{"compound": "Ti4AlC2Se", "space_group": "P-6m2", "method": "r2SCAN", "formation energy [eV/atom]": -1.0}
{"compound": "ScRbO2", "space_group": "R-3m, no. 166", "method": "PBEsol", "formation energy [eV/atom]": -2.5}
{"compound": "Ag4Br2I5Cl", "space_group": "Cm, no. 8", "method": "rVV10", "formation energy [eV/atom]": -0.5}
{"compound": "Cd3ZnO4", "space_group": "Cmmm, no. 65", "method": "r2SCAN", "formation energy [eV/atom]": -1.3}
{"compound": "Ti2NbMoSi4", "space_group": "Pmm2", "method": "rSCAN", "remark": "doubtful: it includes the strain energy of another functional's geometry", "formation energy [eV/atom]": -0.3}
{"compound": "Pd2AuSn", "space_group": "Fm-3m", "method": "r2SCAN", "formation energy [eV/atom]": -0.4}
{"compound": "KAuCl2", "space_group": "R-3m", "method": "r2SCAN", "formation energy [eV/atom]": -1.2}
{"compound": "Cd5Se4Te", "space_group": "C2/m", "method": "PET-OMAD-S (machine-learned potential)", "formation energy [eV/atom]": -0.4}
{"compound": "Sn3GeSi2", "space_group": "Imm2", "method": "PBEsol", "formation energy [eV/atom]": 0.1}
{"compound": "MgCd2Hg2Te5", "space_group": "I-4m2, no. 119", "method": "AM05", "formation energy [eV/atom]": -0.4}
{"compound": "SbInSe3", "space_group": "P21/m, no. 11", "method": "PBEsol", "formation energy [eV/atom]": -0.4}
{"compound": "Ag2GeSiS4", "space_group": "Fmm2, no. 42", "method": "LDA", "remark": "doubtful: it includes the strain energy of another functional's geometry", "formation energy [eV/atom]": -0.4}
{"compound": "In3GaPSb3", "space_group": "Amm2, no. 38", "method": "rev-vdW-DF2", "remark": "doubtful: it includes the strain energy of another functional's geometry", "formation energy [eV/atom]": 0.0}
{"compound": "TiTaMoRh", "space_group": "F-43m, no. 216", "method": "rSCAN", "remark": "doubtful: it includes the strain energy of another functional's geometry", "formation energy [eV/atom]": -0.5}
{"compound": "TiGeS2Se2", "space_group": "P-3m1, no. 164", "method": "rVV10", "formation energy [eV/atom]": -0.7}
{"compound": "Zr4AsC2S", "space_group": "P-6m2", "method": "revTPSS", "formation energy [eV/atom]": -1.3}
{"compound": "marcasite-type NiSe2", "space_group": "Pnnm", "method": "RPA@r2SCAN", "formation energy [eV/atom]": -0.3, "expt.": "NiSe2 (Pa-3): formation enthalpy -26 kcal/mol (298 K)"}
{"compound": "TiAs2O6Cl2", "space_group": "P-3", "method": "SevenNet-l3i5+D3(BJ) (machine-learned potential)", "formation energy [eV/atom]": -1.6}
{"compound": "TaNbS2Se2", "space_group": "P3m1, no. 156", "method": "rVV10", "formation energy [eV/atom]": -1.0}
{"compound": "Cd3Sn2Se4Te", "space_group": "R3m, no. 160", "method": "PBEsol", "formation energy [eV/atom]": -0.4}
{"compound": "Ti3Ta3Si4", "space_group": "Amm2, no. 38", "method": "SCAN", "remark": "doubtful: it includes the strain energy of another functional's geometry", "formation energy [eV/atom]": -0.7}
{"compound": "Y2Mn2CoRuGe4", "space_group": "C222", "method": "MACE-MPA-0 (machine-learned potential)", "formation energy [eV/atom]": -0.6}
{"compound": "LaCuHfS4", "space_group": "Imma, no. 74", "method": "GAM", "remark": "doubtful: it includes the strain energy of another functional's geometry", "formation energy [eV/atom]": -1.1}
{"compound": "MgAg2SiSe4", "space_group": "Pmn21", "method": "PET-MAD-S 1.6 (machine-learned potential)", "formation energy [eV/atom]": -0.6}
{"compound": "Al5B2P2As5", "space_group": "R3m, no. 160", "method": "mBEEF", "remark": "doubtful: it includes the strain energy of another functional's geometry", "formation energy [eV/atom]": -0.3}
{"compound": "FePt", "space_group": "Pmma, no. 51", "method": "r2SCAN+rVV10", "formation energy [eV/atom]": -0.3, "expt.": "FePt (P4/mmm): formation enthalpy -46 kJ/mol (high-temperature direct synthesis calorimetry)"}
{"compound": "BaTiO3", "space_group": "P21/m, no. 11", "method": "r2SCAN", "formation energy [eV/atom]": -3.3, "expt.": "BaTiO3 (P4mm): formation enthalpy -1659.8 kJ/mol (298 K)"}
{"compound": "AgInSn", "space_group": "Ima2", "method": "LDA", "remark": "doubtful: it includes the strain energy of another functional's geometry", "formation energy [eV/atom]": 0.0}
{"compound": "HfTa2WC4", "space_group": "Pmm2, no. 25", "method": "r2SCAN", "formation energy [eV/atom]": -0.6}
{"compound": "Na2HgSnSSe3", "space_group": "Cm, no. 8", "method": "PET-MAD-S 1.6 (machine-learned potential)", "formation energy [eV/atom]": -0.8}
{"compound": "Zr2ZnN", "space_group": "Cmcm, no. 63", "method": "HSE06", "formation energy [eV/atom]": -1.1}
{"compound": "NaBaTeF", "space_group": "P4/nmm, no. 129", "method": "N12", "formation energy [eV/atom]": -2.2}